rigid-ion Morse (force field) run on TiO2(B), +0.5% uniaxial strain along [001] (remark: doubtful: it relaxed to a cell whose proportions differ from the given one's by over 8%) finished: volume = 12 Å³/atom; vs measured: unstrained TiO2 (P42/mnm): volume = 10.38 Å³/atom (diffraction)
LDA run on magnesium cadmium tin sulfide (MgCdSnS3) [P3m1, #156], +1% biaxial strain in the (11-20) plane finished: energy relative to the unstrained cell = 1.540 meV/atom, mean in-plane stress, positive in tension = 1.300 GPa
HSE06 run on strontium titanium zirconium oxide (Sr3Ti2ZrO9) [P-3m1, #164] finished: volume = 13 Å³/atom
WC run on intermetallic CaAgIn2 [R3m, #160] finished: density of states within about 0.2 eV of the Fermi level = 0.392 states/eV per atom, mean Fermi velocity = 7.496 10⁵ m/s
SevenNet-0 (machine-learned potential) run on barium copper gold oxide (Ba2CuAuO4) [P4/mmm, #123], -2% biaxial strain in the (100) plane finished: lowest optical phonon at the zone centre (negative if imaginary) = 56.72 cm⁻¹
HSE03 run on manganese iridium germanide (Mn2IrGe) [P4/mmm, #123] finished: volume = 15 Å³/atom
HSE06 run on Rb2ThCl4IBr [Cm, #8] finished: lowest optical phonon at the zone centre (negative if imaginary) = 14.15 cm⁻¹
r²SCAN+rVV10 run on intermetallic V5Ni [P2/m, #10] finished: density of states within about 0.2 eV of the Fermi level = 1.171 states/eV per atom
r2SCAN run on barium strontium calcium oxide (BaSrCa2O8) [C2/m, #12] finished: formation energy = -2.1 eV/atom
TM run on C11b Cr2Al [I4/mmm], -0.8% biaxial strain in the (110) plane finished: computed band gap = 0.0 eV
HSE06 run on ZnScInSSe3 [P1, #1] finished: density = 4.282 g/cm³, mean distance to the nearest neighbour = 2.447 Å, lattice constant a = 5.751 Å, lattice constant b = 5.819 Å, lattice constant c = 7.013 Å, mean distance from In to its 4 nearest neighbours = 2.564 Å
HSE06 run on intermetallic ZrFe2Ga [Fm-3m, #225] finished: net magnetic moment = 1.3 μB/atom
r2SCAN run on intermetallic MgNbNi2 [P4/mmm, #123] (remark: doubtful) finished: density of states within about 0.2 eV of the Fermi level = 0.591 states/eV per atom, mean Fermi velocity = 3.900 10⁵ m/s
PET-OMat-S (machine-learned potential) run on intermetallic Mg2Pd3Sn [P-3m1, #164] finished: volume = 17 Å³/atom
BLYP run on thallium cadmium lead bromide (Tl2CdPbBr6) [R3, #146] finished: mean electron effective mass = 0.44 m_e
optB88-vdW run on lanthanum gold selenide (LaAuSe2) [Pnnm, #58], -4.5% biaxial strain in the (010) plane finished: volume = 28 Å³/atom